First-principles data

CoFe₂ (Fmmm, #69), (001) in-plane biaxial strain of -1% by GGA-PBE => volume 11.4 Å³/atom
GeSiCSn (Cm, #8) by GGA-PBE => volume 19.3 Å³/atom
MnZn₅O₆ (P3m1, #156), uniaxial [112̄0] strain of +3%, laterally clamped by GGA-PBE => magnetic moment 0.41 μB/atom
Mn₂Co₄GaGe (R3̄m, #166) by r²SCAN => calculated band gap 0.00 eV
MnGeO₄ (Cmmm, #65) by SevenNet-l3i5 (machine-learned potential) (remark: not the ground state) => volume 9.9 Å³/atom
PbSnS₂ (R3m, #160) by DFT-LDA => hole mass (harmonic mean over directions) 0.600 m_e
iron(II) chloride (FeCl₂) (Fm3̄m, #225) by GGA-PBEsol (remark: not the ground state) => magnetic moment 1.33 μB/atom [measured: FeCl2 (R-3m): saturation moment per atom 1.467 μB (single crystal, in a saturating field, 4.2 K, saturation magnetisation above the metamagnetic transition)]
Ga₂InB₃Sb₆ (R3, #146), under 3 GPa pressure by HSE => calculated band gap 0.00 eV
tungsten disulphide (WS₂), isolated sheet by HSEsol => electron affinity 3.80 eV
PtIrSi₂ (Pmn2₁, #31), (001) in-plane biaxial strain of +1% by GGA-PBEsol => density of states within about 0.2 eV of the Fermi level 0.134 states/eV per atom, energy relative to the unstrained cell 3.274 meV/atom, mean in-plane stress, positive in tension 3.646 GPa
CuSn₄ (Ccce, #68) by PBE+rVV10L (remark: doubtful: it includes the strain energy of another functional's geometry) => formation energy -0.03 eV/atom
La₂NiGaSb₄ (P4̄m2, #115) by GGA-PBE => density of states within about 0.2 eV of the Fermi level 0.403 states/eV per atom
alpha-cadmium indium selenide, +1% biaxial strain parallel to (001), zero out-of-plane strain by r²SCAN => mean distance to the nearest neighbour 2.628 Å, shortest distance from Cd to its first shell of neighbours 2.670 Å, longest distance from Cd to its first shell of neighbours 2.670 Å
TiRhPdSn (F-43m), at 15 GPa by SCAN => density of states within about 0.2 eV of the Fermi level 0.718 states/eV per atom, mean Fermi velocity 2.986 10⁵ m/s
Ca₂AgPb (Amm2, #38), at the lattice parameters of Ca₂AgSn by GGA-PBEsol => density of states within about 0.2 eV of the Fermi level 0.478 states/eV per atom, mean Fermi velocity 4.329 10⁵ m/s
phosphorus (P) (Cmce, #64), under 0.5 GPa pressure by r²SCAN+D3(BJ) (remark: doubtful: it relaxed to a cell whose proportions differ from the given one's by over 8%) => volume 19.0 Å³/atom [measured: P (Cmce) at ambient pressure: volume 19.03 Å³/atom (293 K, diffraction)]